hexagonal Pt3Co (P-6m2, no. 187) was studied in DFT-r2SCAN, where its total magnetic moment per atom equals 0.8 μB per atom. Measurements on Co0.25Pt0.75 (Pm-3m) find a saturation moment per atom of 0.61 μB.
Within DFT-r2SCAN, hexagonal Zn2NiSr2P3 (P63/mmc, no. 194) is found to have a total magnetic moment per atom of 0.0 μB per atom.
Within r²SCAN+U+rVV10, triclinic Sn2CrF6 (P-1, no. 2) is found to have a total magnetic moment per atom of 0.0 μB per atom.
Within r²SCAN+U, Ni5VO4(BO3)2 (Pmc21) is found to have a total magnetic moment per atom of 0.0 μB per atom.
tetragonal CoMoV2 (P4/mmm, no. 123) was studied in DFT-r2SCAN, where its total magnetic moment per atom equals 0.3 μB per atom.
Within DFT-r2SCAN, ScCrPt6 (P4/mmm) is found to have a total magnetic moment per atom of 0.0 μB per atom.
Within DFT-r2SCAN, orthorhombic SnPtGd (Pnma, no. 62) is found to have a total magnetic moment per atom of 0.0 μB per atom.
tetragonal PtFe2MnN (P4/mmm, no. 123) was studied in DFT-r2SCAN, where its total magnetic moment per atom equals 1.9 μB per atom.
tetragonal WMn2Ge (I4/mmm, no. 139) was studied in DFT-r2SCAN, where its total magnetic moment per atom equals 0.0 μB per atom.
Within DFT-r2SCAN, tetragonal Fe2NbB2 (I4/mmm, no. 139) is found to have a total magnetic moment per atom of 0.0 μB per atom.
triclinic Mg7Cu2O9 (P-1, no. 2) was studied in DFT-r2SCAN, where its total magnetic moment per atom equals 0.0 μB per atom.
Within DFT-r2SCAN, Sc8FeBi2 (Immm) is found to have a total magnetic moment per atom of 0.0 μB per atom.
KV2S3 (Cmcm) was studied in DFT-r2SCAN, where its total magnetic moment per atom equals 0.2 μB per atom.
Within DFT-r2SCAN, NaLiIrF6 (P-31c) is found to have a total magnetic moment per atom of 0.1 μB per atom.
Within r²SCAN+U, rhombohedral CrIn2BiO6 (R3, no. 146) is found to have a total magnetic moment per atom of 0.0 μB per atom.
Within DFT-r2SCAN, monoclinic PtCoGe (P21/m, no. 11) is found to have a total magnetic moment per atom of 0.5 μB per atom.